First-principles data

[DFT-PBEsol] ScAsTe, (010) film, about 8 Å thick (on the ordered crystal's own axes): work function = 4.43 eV
[DFT (LDA)] SmN (Fm3̄m): density of states within about 0.4 eV of the Fermi level = 3.709 states/eV per atom, spin polarisation near the Fermi level = 99.53 %, largest spin moment on one atom = 5.150 μB; vs experiment: ordered moment 0.035 μB (for Sm)
[HSE12s] Ca₂RhAl₃ (P6₃/mmc): theoretical band gap = 0.00 eV
[DFT-r2SCAN] IrRh₃Cu₃ (P6₃/m), (0001) surface, d_slab = 10.8 Å: mean distance to the nearest neighbour = 2.571 Å, distance between the film's outermost nuclei = 8.639 Å, shortest distance between two atoms = 2.510 Å
[HISS] Pd₄Cu₃Ga₂, (10-10) film, slab thickness of about 7 Å, indexed in the ordered cell, Cu atoms nearest the surface replaced with Mn: density of states within about 0.2 eV of the Fermi level = 0.292 states/eV per atom, largest spin moment on one atom = 4.537 μB
[PET-OMAD-S (machine-learned potential)] Ta₅WRu₄ (P4/mmm) (remark: doubtful: the cell is unstable against strain in DFT): bulk modulus = 252 GPa
[r2SCAN+D4] Ag₂Ga₂STe₃ (C2), substitutional As impurity at the Te site (As_{Te}) (site 1 of 2), 1/12 substitution (remark: doubtful: it includes the strain energy of another functional's geometry): substitution energy = 0.97 eV
[HISS] AgP₃O₈ (C2/m), (110) surface, d_slab = 4.1 Å: electron affinity = 2.76 eV
[BEEF-vdW] NiZnAl₄ (I4₁/amd), (110) surface, d_slab = 10.2 Å: density of states within about 0.2 eV of the Fermi level = 0.418 states/eV per atom
[optPBE-vdW] TbRuGa₃ (Pm3̄m), substitutional Ag impurity at the Ru site (Ag_{Ru}), 1/6 substitution (remark: doubtful: it includes the strain energy of another functional's geometry): substitution energy = 0.91 eV
[AM05] FeBi2HfO6 (P21/c), (010) surface, 9.0 Å film: electron affinity = 3.79 eV
[DFT (LDA)] KNi2Sb2P2 (Immm), (100) surface, 9.4 Å film: work function = 4.07 eV
[DFT-HSE06] Ca2MgIn6 (P-3m1): theoretical band gap = 0.00 eV
[vdW-DF2] Ca3MoO6 (R-3), V substituting for Mo (site 2 of 2), 1 in 4: net spin moment of the cell = 1 μB, largest spin moment on one atom = 0.150 μB
[HLE17] Ge₄Se₃Te (Pmn2₁), substitutional Sb impurity at the Te site (Sb_{Te}), 1/4 substitution: theoretical widest gap near the Fermi level = 0.867 eV, theoretical gap between filled and empty levels = 0.000 eV
[SevenNet-0 (machine-learned potential)] CdSiP₂ (I4̄2d): bulk modulus = 69 GPa; vs experiment: bulk modulus 97 GPa (chalcopyrite)